Ga$_5$InP$_6$ in P$\bar{4}$m2, No. 115, neutral indium-on-gallium antisite (InGa) (site 3 of 3), supercell of 24 atoms by r2SCAN -> mean outward relaxation of the nearest neighbours around the defect 0.133 Å, maximum host-atom displacement Δr$_{max}$ 0.142 Å
Be4B in P4/nmm, neutral B vacancy, 40-atom cell by r2SCAN -> D(E) averaged from about 0.4 eV below to about 0.4 eV above E$_F$ 0.122 states/eV per atom
La2PdZnAs2O2 in P-4m2, Se substituting for As, 1 in 8 by MACE-MPA-0 (machine-learned potential) -> ΔE$_{sub}$ -0.96 eV
FeB$_2$ in P6$_3$/mmc, No. 194 by AM05 -> D(E) averaged from about 0.2 eV below to about 0.2 eV above E$_F$ 0.443 states/eV per atom
chalcopyrite SnCdP$_2$, calcium substitutional on tin (CaSn), sublattice concentration 1/10 by HSE06 -> calculated largest energy gap near the Fermi level 1.124 eV, calculated HOMO-LUMO energy gap ΔE$_{HL}$ 0.000 eV [expt.: undoped SnCdP2 (chalcopyrite, I-42d): band gap 1.17 eV]
BiZrY in I4/mmm, No. 139, lead substitutional on bismuth (PbBi), sublattice concentration 1/10 by HSE06 -> D(E) averaged from about 0.4 eV below to about 0.4 eV above E$_F$ 0.826 states/eV per atom
Zn$_2$BaSb$_2$ in P4/nmm, No. 129, (100) face, d$_{slab}$ = 7.6 Å by PBEsol -> D(E) averaged from about 0.2 eV below to about 0.2 eV above E$_F$ 0.459 states/eV per atom
Co$_7$Zr$_4$Ge$_6$ in Im$\bar{3}$m, No. 229, gallium substitutional on cobalt (GaCo) (6-fold site), sublattice concentration 1/14 by HSE06 -> D(E) averaged from about 0.4 eV below to about 0.4 eV above E$_F$ 0.511 states/eV per atom
rutile VO$_2$ in P4$_2$/mnm, No. 136, hydrogen substitutional on oxygen ($\mathrm{H_{O}}$), sublattice concentration 1/16 by PBEsol -> ΔE$_{sub}$ 3.36 eV
Zr5Si3 in P-31m by r2SCAN -> a-axis length 8.000 Å, length of lattice vector c 5.566 Å
Al$_2$CuO$_4$ in Fddd, No. 70, nickel substitutional on copper (NiCu), sublattice concentration 1/4 by PBEsol -> D(E) averaged from about 0.4 eV below to about 0.4 eV above E$_F$ 0.446 states/eV per atom, spin polarisation near the Fermi level -74.66 %, total magnetization of the cell 5 μB, highest spin moment of any atom 1.697 μB
GaTeSiAs in P3m1, No. 156, freestanding sheet, 1L by GAM (remark: doubtful) -> calculated minimum direct band gap 1.216 eV
Co$_4$IrRu$_2$Ti in C2/m, No. 12, zinc substitutional on cobalt (ZnCo) (site 1 of 3), sublattice concentration 1/16 by MACE-MPA-0 (machine-learned potential) -> ΔE$_{sub}$ 0.06 eV
Co$_2$RuHfB in P2/m, No. 10 by PBEsol+DMFT -> largest local d moment surviving at long times in the paramagnet 0.294 μB, largest instantaneous d-electron local moment 1.444 μB
Sn$_2$Ru in I4/mcm, No. 140, gold substitutional on ruthenium (AuRu), sublattice concentration 1/8 by HSE06 -> D(E) averaged from about 0.4 eV below to about 0.4 eV above E$_F$ 0.378 states/eV per atom
VNbN$_2$ in Imm2, No. 44, (100) face, d$_{slab}$ = 7.1 Å by PBEsol -> D(E) averaged from about 0.2 eV below to about 0.2 eV above E$_F$ 0.379 states/eV per atom, spin polarisation near the Fermi level 22.51 %
eta-Cu$_2$Ti$_4$O, manganese substitutional on titanium (MnTi) (16-fold site), sublattice concentration 1/16 by PBEsol -> a-axis length 11.28 Å, average of the 2 shortest interatomic distances from the doping site 2.237 Å, relative variation of the volume per atom -0.569 %
ScTaFe4 in F-43m, neutral N interstitial, 24-atom cell, from the pure elements by MACE-MPA-0 (machine-learned potential) -> energy of formation -0.40 eV
Sn2TiTe5Se in Cm by PBEsol+DMFT -> largest local d moment surviving at long times in the paramagnet 0.187 μB, largest instantaneous d-electron local moment 1.559 μB, ratio of the quasiparticle effective mass to the band mass 1.053
Ga$_2$Co$_2$Sr in I4/mmm, No. 139, (100) face, d$_{slab}$ = 8.3 Å by mBEEF -> magnetization M 0.49 Bohr magnetons per atom
hexagonal NiSrO$_3$ in P6$_3$/mmc, No. 194 by HSE06 -> density ρ 5.430 g/cm^3, mean nearest-neighbour distance 2.016 Å, a-axis length 5.385 Å, length of lattice vector c 4.732 Å, avg. distance from Sr to its 12 NNs 2.802 Å [expt.: a = 5.355, c = 4.86 Å]
Pb$_2$Lu in I4/mmm, No. 139, (100) face, d$_{slab}$ = 11.5 Å by r2SCAN+SOC -> D(E) averaged from about 0.2 eV below to about 0.2 eV above E$_F$ 0.827 states/eV per atom
MgHg2ZnTe4 in R3m, Br substituting for Te (next to 3 Hg and 1 Zn), 1 in 16 by r2SCAN -> a-axis length 4.555 Å, length of lattice vector c 44.92 Å, average of the 4 shortest interatomic distances from the doping site 2.938 Å, relative variation of the volume per atom 0.949 %
SnGa$_2$Pt$_7$ in I4/mmm, No. 139, (100) face, d$_{slab}$ = 6.1 Å by PBEsol -> work function 5.06 eV